| Compound | Space group | Case | Method | Remark | Result | observed |
|---|---|---|---|---|---|---|
| NbTiO₃ | R3̄ | - | r2SCAN meta-GGA | the magnetic order is undecided | net moment 0.00 μB per atom | - |
| InBa₁₁Sb₂As₇ | Iba2 | - | HSE06 hybrid DFT | - | theoretical least direct gap 1.39 eV | - |
| HoIn | Pm-3m | - | r2SCAN meta-GGA | 4f moments left out | net moment 0.00 μB per atom | - |
| HgPd₂ | P3̄m1 | - | optB86b-vdW | - | theoretical band gap 0.00 eV | - |
| ZnGeTeO₆ | P4₂nm | - | G0W0@r2SCAN (with r2SCAN's spin-orbit coupling added) | - | theoretical least direct gap by G0W0 with spin-orbit coupling 3.17 eV; theoretical excess of the least direct gap over the band gap by G0W0 with spin-orbit coupling 0.00 eV | - |
| B2PN | I-42d | - | an optimally tuned hybrid (PBE-based) | - | theoretical excess of the least direct gap over the band gap, by the optimally tuned hybrid 0.00 eV; tuned share of exact exchange at short range 24.7 %; spread of the Wannier function that it's tuned on 1.39 Å² | - |
| Ti₄CN₂ | Cmmm | spin-orbit: if heavy | anisotropic Eliashberg theory in r2SCAN | - | superconducting temperature by anisotropic Eliashberg theory in r2SCAN, with any correction for spin-orbit coupling 0.0 K | - |
| Nb19Ge5 | Pmmm | (116) surface | r2SCAN meta-GGA | - | work function 3.81 eV | - |
| HfMg₄N₄ | P1̄ | - | HSE06 hybrid DFT | - | theoretical least direct gap 2.49 eV | - |
| Ti₂BaGe₂Te₃ | Cmcm | - | r2SCAN meta-GGA | - | volume 26.9 Å³ per atom | - |
| Pd₅Mn | Cmmm | - | r2SCAN meta-GGA | the magnetic order is undecided | net moment 0.92 μB per atom | - |
| ZnMgGe₃Te₅ | R3m | - | HSE06 hybrid DFT | - | theoretical least direct gap 1.47 eV; theoretical band gap with spin-orbit coupling 1.18 eV | - |
| MoBeN₂ | R3m | - | r2SCAN+rVV10 | - | energy of formation -0.97 eV per atom | - |
| CaSiTeO₆ (21̄1̄2) surface | P312 | - | r2SCAN meta-GGA | - | surface energy 1.19 J/m² | - |
| PbCs₂Cl₂F₂ | I4/mmm | - | DD-r2SCANH with spin-orbit coupling | - | theoretical band gap 5.15 eV | - |
| Zn15In2P12 | C2/c | - | DD-r2SCANH with spin-orbit coupling | - | excess of the least direct gap over the band gap by DD-r2SCANH 0.00 eV | - |
| Be₂PN₃ | Cmc2₁ | temperature: 300 | Boltzmann equation in the hybrid HSE06 | - | mean lattice thermal conductivity in HSE06 at 300 K 121.1 W/(m K); lattice thermal conductivity in its worst direction at 300 K by the Boltzmann equation in HSE06 101.60 W/(m K); ratio of the best direction's lattice thermal conductivity to the worst's at 300 K by the Boltzmann equation in HSE06 1.41; mean width of the phonons, as a share of their frequency, at 300 K by the Boltzmann equation in HSE06 0.20 %; share of the lattice thermal conductivity that is tunnelling between modes at 300 K by the Boltzmann equation in HSE06 0.00 % | - |
| CaKPO₄ | Pnma | - | a learned potential, harmonic, on a structure that the potential relaxed and DFT didn't | - | lowest optical phonon at Γ (negative if imaginary) by a learned potential -84 cm⁻¹; highest phonon at Γ without the LO shift by a learned potential 1121 cm⁻¹; lowest phonon among the waves that double the cell (negative if imaginary) by a learned potential -64 cm⁻¹; most imaginary phonon (negative, or 0 if there is none) by a learned potential -84 cm⁻¹; top of the phonon spectrum by a learned potential 1162 cm⁻¹ | - |
| Zr₈ON₆ | Fm3̄m | - | r2SCAN meta-GGA | - | shear modulus 116 GPa; Young's modulus 299 GPa | - |
| BeCu₂O₂ | I4/mmm | - | DD-r2SCANH with spin-orbit coupling | - | theoretical band gap 3.02 eV | - |
| AlSc₆B₈O₃ | P3̄m1 | - | r2SCAN meta-GGA | - | energy of formation -1.56 eV per atom | - |
| GaBe₂LiTe₄ | I4̄2m | - | r2SCAN meta-GGA | - | net moment 0.00 μB per atom | - |
| Be₄S₅ | C2/c | temperature: 300 | Boltzmann equation in PET-MAD, on a structure that the potential relaxed and DFT didn't | - | mean lattice thermal conductivity at 300 K by the Boltzmann equation in a learned potential 48.73 W/(m K); lattice thermal conductivity in its best direction at 300 K by the Boltzmann equation in a learned potential 56.44 W/(m K); lattice thermal conductivity in its worst direction at 300 K by the Boltzmann equation in a learned potential 35.47 W/(m K); ratio of the best direction's lattice thermal conductivity to the worst's at 300 K by the Boltzmann equation in a learned potential 1.59; mean lattice thermal conductivity with one isotope of each element at 300 K by the Boltzmann equation in a learned potential 50.98 W/(m K); mean width of the phonons, as a share of their frequency, at 300 K by the Boltzmann equation in a learned potential 0.40 % | - |
| Ni₃Sr₄O₉ | P321 | non-spin-polarized | r2SCAN+U | - | density 5.58 g/cm³; states at Fermi level 1.149 per eV per atom | - |
| galena (PbS) | - | - | HSE06 hybrid DFT | - | volume 26.5 Å³ per atom | volume 26.15 Å³/atom (diffraction) |
| Ni₂GdO₄ | Fd3̄m | - | r2SCAN meta-GGA | - | largest atomic moment 6.81 μB; magnetisation 1.43 T; size of the spin polarisation at Fermi level 100 %; lead of parallel spins over the best other order 10 meV per magnetic atom | - |
| Al₄RhSrSi₂ | P4/mmm | - | r2SCAN meta-GGA | - | shear modulus 50 GPa; Young's modulus 120 GPa | - |
| ZrHfCsN₃ | P3m1 | temperature: 300 | Boltzmann equation in PET-MAD, on a structure that the potential relaxed and DFT didn't | - | share of the heat-carrying phonons' scattering that is by four-phonon collisions at 300 K by the Boltzmann equation in a learned potential 7.4 %; free path beyond which half of the heat is carried at 300 K by the Boltzmann equation in a learned potential 17.8 nm; lattice thermal conductivity along a at 300 K by the Boltzmann equation in a learned potential 9.81 W/(m K); lattice thermal conductivity along b at 300 K by the Boltzmann equation in a learned potential 9.81 W/(m K); lattice thermal conductivity along c at 300 K by the Boltzmann equation in a learned potential 3.87 W/(m K) | - |
| Al₂AgSi₂As₅ | P2₁ | - | r2SCAN meta-GGA | - | density 4.39 g/cm³; energy above competing phases 47 meV/atom; cohesive energy 3.64 eV/atom | - |
| calcite-type AlBO₃ | - | temperature: 300 | HSE06 hybrid DFT | - | lattice thermal conductivity in its best direction at 300 K by the Boltzmann equation in HSE06 42.95 W/(m K); mean lattice thermal conductivity with one isotope of each element at 300 K by the Boltzmann equation in HSE06 42.75 W/(m K); share of the heat-carrying phonons' scattering that is by four-phonon collisions at 300 K by the Boltzmann equation in HSE06 3.4 %; free path beyond which half of the heat is carried at 300 K by the Boltzmann equation in HSE06 35.5 nm; lattice thermal conductivity along a at 300 K by the Boltzmann equation in HSE06 42.95 W/(m K); lattice thermal conductivity along b at 300 K by the Boltzmann equation in HSE06 42.95 W/(m K) | - |
| NiSmC₂ | Amm2 | - | DFT (PBEsol) | - | phonon-limited resistivity at 300 K along the best direction 40.05 μΩ cm; ratio of the highest to the lowest resistivity by direction 2.56; phonon-limited resistivity at 77 K by Ziman's formula 7.21 μΩ cm; rise of the phonon-limited resistivity with temperature at 300 K 0.424 % per K; Drude lifetime of the electrons at 300 K 7.6 fs; plasma energy in PBEsol 3.10 eV | - |
| Ga₄CuNi | P4/mmm | - | r2SCAN, for the best-conducting or the mean polarisation | above a zero of ε1 at 2.18 eV that is too damped to count | energy of the lowest plasmon for the best-conducting or the mean polarisation 14.77 eV | - |